According to DFT-r2SCAN, Cu3ScS3 in P-31m has a density of 4.87 g/cm3, an energy above the convex hull of competing phases of 13 meV/atom and an energy of cohesion of 4.44 eV per atom.

At the DFT-HSE06 level, Ga3AlN4 in Cm shows a calculated VBM–CBM gap of 3.71 eV. When Ga3AlN4 (alloy, P63mc) is measured, the band gap is 3.95 eV (film, 106 nm, 300 K, spectroscopic ellipsometry).

According to DFT-r2SCAN, ordered Hf1.5Ti0.5O9As2 in No. 8 has a volume of 13.6 A^3/atom.

According to DFT-r2SCAN, the (111) surface of TaMnSb in F-43m has an E_surf of 1.77 J/m^2.